Calculated properties

Formula & Space group & Functional & Result & lab value \\
\hline
Y$_{2}$In$_{2}$Sc$_{4}$AlGa$_{3}$N$_{12}$ & C2, monoclinic & GGA-PBE & ρ 5.822 g/cc; mean nearest-neighbor separation 2.162 Å; unit-cell parameter a 10.59 Å; lattice constant b 9.557 Å; unit cell dimension c 5.644 Å; cell angle beta (conventional cell) 98.22 deg & - \\
Co$_{3}$NiAl$_{4}$ intermetallic & Im$\bar{3}$m, cubic & GGA-PBEsol & ρ 6.256 g/cc; mean nearest-neighbor separation 2.455 Å; unit-cell parameter a 5.670 Å; mean Co–neighbor distance (8 nearest neighbors) 2.455 Å; mean Ni–neighbor distance (8 nearest neighbors) 2.455 Å & - \\
In2Si2O7 & Fd-3m & GGA-PBE & ρ 6.090 g/cc; mean nearest-neighbor separation 1.885 Å; unit-cell parameter a 9.538 Å; mean Si–neighbor distance (6 nearest neighbors) 1.817 Å & a = 9.413 Å (powder, X-ray diffraction); In2Si2O7 (C2/m): density = 5112 kg/m³ \\
hafnium vanadium titanium oxide HfV$_{2}$TiO$_{8}$ & Pm, monoclinic & GGA-PBEsol & ρ 3.801 g/cc; mean nearest-neighbor separation 1.830 Å; unit-cell parameter a 5.862 Å; lattice constant b 3.799 Å; unit cell dimension c 8.952 Å; cell angle beta (conventional cell) 90.62 deg & - \\
Li$_{2}$PbO$_{3}$ (lithium metaplumbate) & C2/c, monoclinic & GGA-PBE & ρ 6.694 g/cc; mean nearest-neighbor separation 2.167 Å; unit-cell parameter a 5.497 Å; lattice constant b 9.379 Å; unit cell dimension c 5.552 Å; cell angle beta (conventional cell) 111.1 deg & a = 5.45, b = 9.26, c = 5.48 Å (on the paper's own axes) \\
Sn$_{4}$S$_{6}$TeSe & Pm, monoclinic & PBE+D3(BJ) & ρ 4.990 g/cc; mean nearest-neighbor separation 2.626 Å; unit-cell parameter a 6.501 Å; lattice constant b 3.706 Å; unit cell dimension c 12.07 Å; cell angle beta (conventional cell) 91.07 deg & - \\
ordered Al$_{0.5}$Ga$_{0.5}$H$_{3}$ & Imma, orthorhombic & GGA-PBEsol & ρ 1.801 g/cc; mean nearest-neighbor separation 1.730 Å; unit-cell parameter a 6.430 Å; lattice constant b 6.456 Å; unit cell dimension c 9.130 Å; mean Al–neighbor distance (6 nearest neighbors) 1.733 Å & - \\
barium molybdenum tungsten oxide Ba$_{2}$MoWO$_{8}$ & I$\bar{4}$, tetragonal & r²SCAN & ρ 5.619 g/cc; mean nearest-neighbor separation 1.945 Å; unit-cell parameter a 5.637 Å; unit cell dimension c 12.69 Å; mean Ba–neighbor distance (8 nearest neighbors) 2.765 Å & - \\